First-principles data

Within DFT (r2SCAN), ReRbF5 (No. 12) is found to have a calculated least direct gap of 2.14 eV. Ni2MgH4 (No. 139) was studied in DFT (r2SCAN), where its volume equals 7 Å³/atom. Within DFT (r2SCAN), Ba3CsSiCl3 (No. 221) is found to have an energy of formation of -1.8 eV/atom. Within DFT (r2SCAN), Mg2Mo3F15 (P2/m) is found to have a largest atomic moment of 1.44 μB, a magnetisation of 0.00 T and a lead of parallel spins over the best other order of -53 meV per magnetic atom. In the lab, LaCuOS (P4/nmm) shows a volume of 17.00 Å³/atom (diffraction). Within DFT (PBE), lanthanum copper oxysulfide (LaCuOS) (No. 129) is found to have a volume of 17 Å³/atom. ReMnO4 (No. 12) was studied in r2SCAN+U, where its net moment equals 0.0 μB/atom. Within r2SCAN+U, W2V2Sr3O12 (No. 123) is found to have a largest atomic moment of 1.13 μB, a magnetisation of 0.04 T, a size of the spin polarisation at Fermi level of 4 % and a lead of parallel spins over the best other order of -7 meV per magnetic atom. 3R beta-indium(III) selenide was studied in r2SCAN+rVV10, where its calculated excess of a free layer's least direct gap over its band gap equals 0.24 eV, its depth of a free layer's highest filled level below the vacuum's equals 6.54 eV, its step in the vacuum level across a free layer equals 0.00 eV, its calculated excess of a free layer's band gap over the crystal's equals 0.51 eV and its net moment of a free layer equals 0 μB per nm².